Relaxed structures from a DFT study of interstitial Au in SrTiO3 (Pm-3m)

They can include metastable forms and reference structures, such as a clean host or a free molecule. Learned potentials proposed many of the starting structures, and made any amorphous part.

A periodic cell (AuO36Sr12Ti12, charge +2, net moment 1 μB), relaxed in DD-RSH-CAM:
61
Lattice="3.9067 7.8133 3.9067 3.9067 3.9067 -7.8133 -3.9067 7.8133 -3.9067" pbc="T T T"
O 1.99 7.798 -9.724
Ti 1.959 9.667 -9.678
Ti 1.961 13.728 -9.687
O 1.951 11.702 -9.606
Sr -0.015 11.727 -7.859
Sr 3.879 7.733 -7.798
Sr 0.007 7.776 -7.764
O 1.942 9.708 -7.817
O -1.923 9.793 -7.804
O 1.961 13.722 -7.806
Sr 3.894 15.668 -7.802
Ti 1.945 5.844 -5.86
O 3.934 5.839 -5.884
O 1.998 7.789 -5.874
O 3.93 9.705 -5.94
Ti -1.984 9.833 -5.946
Ti 1.956 9.791 -5.887
O 2.034 11.702 -5.905
O 5.768 11.71 -5.904
Ti 1.943 13.656 -5.859
O 3.898 13.735 -5.865
Ti 5.8 13.681 -5.895
O 3.896 17.539 -5.878
O -0.001 5.854 -5.826
O 0.038 9.774 -5.833
O 0.03 13.584 -5.848
O 1.891 15.615 -5.809
Sr 0.021 3.955 -3.918
O 2.025 5.844 -3.898
Au -1.948 7.798 -3.902
Sr 0.661 7.828 -3.868
Sr 3.988 7.819 -3.891
O 5.762 9.726 -3.891
O 2.068 9.775 -3.913
O -1.942 9.896 -3.911
Sr 0.008 11.647 -3.917
Sr 3.823 11.681 -3.92
Sr 7.161 11.675 -3.943
O 1.963 13.595 -3.907
O 5.805 13.66 -3.907
O 1.974 15.614 -2.106
O 1.938 3.891 -1.989
O 0.026 9.709 -1.977
O 1.933 11.706 -1.982
Ti 1.931 13.588 -2.03
Ti 1.989 5.819 -1.918
O 0.029 5.875 -1.945
O 2.061 7.795 -1.904
Ti 5.841 9.71 -1.924
Ti 1.995 9.78 -1.891
O 3.903 9.797 -1.865
O -1.913 11.705 -1.917
O 5.836 11.713 -1.932
O 0 13.701 -1.922
O 2 5.794 -0.003
Sr 0.012 7.802 -0.032
Sr 3.889 7.792 0.033
O 1.924 9.803 0.011
O 1.959 13.513 0.012
Ti 1.9 5.815 1.89
O 3.906 9.723 1.95

A periodic cell (AuO36Sr12Ti12, charge +1), relaxed in DD-RSH-CAM with forces of up to 0.17 eV/Å left:
61
Lattice="3.9067 7.8133 3.9067 3.9067 3.9067 -7.8133 -3.9067 7.8133 -3.9067" pbc="T T T"
O -0.006 9.807 -9.741
Ti 1.97 9.803 -9.655
Ti 1.955 13.653 -9.645
O 1.969 11.741 -9.24
O 1.908 5.935 -7.818
Sr 3.913 7.739 -7.802
Sr 0.051 7.816 -7.828
O 1.982 9.575 -7.8
Sr -0.054 11.752 -7.805
O 1.938 13.913 -7.779
Ti -1.98 9.751 -5.978
O 2.005 11.72 -6.016
O 3.934 5.815 -5.886
Ti 1.942 5.877 -5.862
O 0.017 9.765 -5.885
Ti 1.974 9.814 -5.91
O 3.919 9.756 -5.883
O 5.758 11.746 -5.865
Ti 1.949 13.69 -5.867
O 3.89 13.758 -5.884
O -0.015 5.946 -5.829
O 2.047 7.806 -5.803
O 0.023 13.628 -5.836
O 1.908 15.666 -5.7
O 1.93 2.186 -3.919
Sr -0.013 4.008 -3.921
O 2.002 5.823 -3.898
Au -1.95 7.819 -3.908
Sr 0.652 7.849 -3.865
Sr 3.987 7.857 -3.889
O 5.822 9.707 -3.892
O -1.924 9.842 -3.908
O 1.998 9.864 -3.921
Sr -0.018 11.655 -3.909
Sr 3.825 11.705 -3.93
Sr 7.16 11.725 -3.948
O 1.977 13.476 -3.939
O 1.942 15.652 -2.478
Ti 1.937 13.71 -2.082
O -1.923 3.924 -1.994
O 0.007 5.931 -1.973
O -1.931 11.739 -1.993
O 5.774 11.767 -2.006
O 0.001 13.742 -1.961
O 1.929 3.928 -1.904
Ti 1.984 5.811 -1.913
O 2.06 7.834 -1.95
O 0.013 9.738 -1.946
Ti 1.985 9.846 -1.907
O 3.904 9.816 -1.929
Ti 5.829 9.751 -1.91
O 1.94 11.742 -1.921
O 1.956 5.887 -0.002
Sr 0.081 7.83 0.012
Sr 3.823 7.825 -0.018
O 1.957 9.784 0.003
Sr 0.01 11.813 -0.004
O 1.93 13.615 0.007
Ti 1.913 5.808 1.902
Ti 1.914 9.843 1.909
O 3.907 9.734 1.972
